Calculated properties

PBEsol gives monoclinic Sn2Ge2S5Se3 in Cm a volume of 22.3 Å³ per atom.

SevenNet-0 (machine-learned potential) gives PbCsCl2Br perovskite in P4/mmm a volume of 39.6 Å³ per atom.

PBE gives PbGeCSi in R3m a volume of 20.5 Å³ per atom.

LDA gives diamond (C) a volume of 5.6 Å³ per atom. In experiments on C (Fd-3m), the volume is 5.67 Å³/atom (323 K, diffraction).

PET-MAD-S 1.6 (machine-learned potential) predicts that TiHfGe2Si2 in F222 has a volume of 15.9 Å³ per atom.

PBE predicts that tetrataenite (FeNi) has a volume of 11.3 Å³ per atom. In experiments on it, the volume is 11.49 Å³/atom (diffraction).

PBE predicts that tetragonal WCaO4 in I41/a has a volume of 13.5 Å³ per atom. Measurements on it find a volume of 13.04 Å³/atom (298 K, diffraction).

PET-OMAD-S+D3(BJ) (machine-learned potential) gives trigonal Al3PAs2 in P3m1 a volume of 21.4 Å³ per atom.

r2SCAN predicts that tetragonal TlAuSe2 in I-4m2 has a volume of 25.9 Å³ per atom.

PBEsol predicts that B2 IrY in Pm-3m has a volume of 19.4 Å³ per atom. Measurements on IrY (Pm-3m) find a volume of 19.65 Å³/atom (diffraction).

PET-MAD-S 1.6+D3(BJ) (machine-learned potential) gives monoclinic BiScSb2Se3Te3 in Pm a volume of 29.6 Å³ per atom.

EAM (force field) predicts that trigonal NiPt2 in P-3m1 has a volume of 13.6 Å³ per atom.

PET-MAD-S 1.6 (machine-learned potential) gives LiC in Immm a volume of 11.8 Å³ per atom. In experiments on LiC (Immm), the volume is 11.99 Å³/atom (diffraction).

AM05 predicts that monoclinic GaIn5Sb3As3 in Cm has a volume of 31.0 Å³ per atom.

PBE gives hexagonal Ta3ZrHf2N6 in P-62m a volume of 11.3 Å³ per atom.

PBE gives Fe3Co2Ni in Cmmm a volume of 11.5 Å³ per atom.

MACE-MPA-0 (machine-learned potential) predicts that cubic MnBe3 in Pm-3m has a volume of 8.3 Å³ per atom.

PET-MAD-S 1.6+D3(BJ) (machine-learned potential) predicts that orthorhombic AgBF4 in Cmcm has a volume of 13.1 Å³ per atom. As measured, AgBF4 (Pnma) has a volume of 12.09 Å³/atom (diffraction).

EAM (force field) predicts that orthorhombic Cu5Pt3Co4 in Pmm2 has a volume of 12.0 Å³ per atom.

SevenNet-l3i5+D3(BJ) (machine-learned potential) gives orthorhombic Zn2MgO3 in Imm2 a volume of 12.1 Å³ per atom.

PBE gives orthorhombic HgCd2S3 in Cmc21 a volume of 26.3 Å³ per atom.

PET-OMat-S (machine-learned potential) predicts that rhombohedral RuBiO3 in R3c has a volume of 12.4 Å³ per atom.

PBE predicts that orthorhombic BiAl2W2Sb in Amm2 has a volume of 18.1 Å³ per atom.

SevenNet-l3i5 (machine-learned potential) gives Ga2AlP2As in P3m1 a volume of 21.6 Å³ per atom.